Calculated properties

formula & symmetry & system & method & remark & result & measured \\
\hline
SeO4 & C2/c, No. 15 & - & HSE06+D3(BJ) & not the ground state & calculated energy gap 1.46 eV & - \\
RhSrBaH5 & Imm2, No. 44 & +2.4% uniaxial strain along [100], other dimensions held & r2SCAN & - & harmonic mean of the directional hole effective masses 1.701 m_e; strain energy per atom 1.348 meV/atom; axial stress under uniaxial loading (tensile positive) 1.451 GPa & - \\
AuHg2GaTe4 & I-4 & - & HSE06 & - & calculated energy gap 0.00 eV & - \\
Pt5NiAu4 & P4/mmm & - & PBEsol & - & magnetization M 0.15 μB/atom & - \\
VSe & P6_3/mmc, No. 194 & - & PET-OMat-S (machine-learned potential) & not the ground state & mean atomic volume 17.9 Å³/atom & volume 16.59 Å³/atom (diffraction) \\
Nb3TaCs4N8 & P-4, No. 81 & - & r2SCAN & - & harmonic mean of the directional hole effective masses 0.643 m_e & - \\
PbSn4HgSe6 & P2/m & - & r2SCAN & - & unit-cell parameter a 7.354 Å; unit-cell edge length b 4.248 Å; lattice constant c 10.38 Å; mass per unit volume 6.947 g/cm^3; mean distance to the closest neighbouring atom 2.970 Å; angle β between the conventional lattice vectors a and c 90.74 degrees & - \\
Cs2LiRhF6 & P-3m1 & - & LDA+U & - & Hill shear modulus 16.38 GPa; Young's modulus E in the Hill approximation 43.45 GPa; stiffness matrix element C11 70.40 GPa; stiffness matrix element C12 32.96 GPa; stiffness matrix element C13 20.26 GPa & - \\
SnGa2ZnN4 & Pm, No. 6 & - & r2SCAN & - & unit-cell parameter a 5.356 Å; unit-cell edge length b 3.287 Å; lattice constant c 5.668 Å; mass per unit volume 6.316 g/cm^3; mean distance to the closest neighbouring atom 1.964 Å; angle β between the conventional lattice vectors a and c 90.02 degrees & - \\
NiNb3W2 & Pmmm, No. 47 & - & WC & - & calculated energy gap 0.00 eV & - \\
ZnHg2PbTe4 & R3m, No. 160 & - & r2SCAN & - & mean atomic volume 36.3 Å³/atom & - \\
ZnPd4Sr2Ge3 & P-4m2, No. 115 & on the lattice of Sr2Pd4ZnSi3 & LAK & - & density of states within about 0.2 eV of the Fermi energy 0.471 states/eV per atom & - \\
MnCuO2 & P-1, No. 2 & +2% uniaxial strain along [100], other dimensions held & vdW-DF2 & - & magnetization M 0.00 μB/atom & - \\
Pb4SSe2Te & Cccm, No. 66 & - & HSE06 & - & E_onset (α = 10 μm⁻¹) 1.822 eV; spectral reflectance at 589 nm 51.73 %; n(589 nm) 5.835; n(193 nm) 0.792; 193 nm extinction coefficient 1.417 & - \\
NbTaN2 & Imm2, No. 44 & +2.4% biaxial strain in the (001) plane, other dimensions held & r2SCAN & - & mean distance to the closest neighbouring atom 2.251 Å; d_min(N–first shell) 2.250 Å; maximum first-shell N–neighbour separation r_max 2.279 Å & - \\
SrIr3Al2 & P6/mmm & on the lattice of SrIr3Ga2 & r2SCAN & - & mean distance to the closest neighbouring atom 2.655 Å; avg. NN distance at the Al site (6 neighbors) 2.538 Å & - \\